Calculated properties

| compound | space group | system | experiment | method | mean atomic volume [Å³ per atom] |
|---|---|---|---|---|---|
| Eu5O5Br3 | P3m1 | - | - | PBE | 22 |
| CoFeF7 | P-1 | - | - | r2SCAN | 12 |
| BaSF | Cmce | - | BaSF (C2/m): volume 22.68 Å³/atom (293 K, diffraction) | r²SCAN+rVV10 | 23 |
| Bi3O3ClF2 | P4/nmm | - | - | PBE | 17 |
| Ni3Zn2Al | P4/mmm | - | - | r2SCAN | 12 |
| AgPbF6 | P-1 | - | - | r2SCAN | 15 |
| RbAgS2 | P4/mbm | - | - | r²SCAN+rVV10 | 26 |
| Fe2TaIn | Fm-3m | spin-restricted | - | r2SCAN | 14 |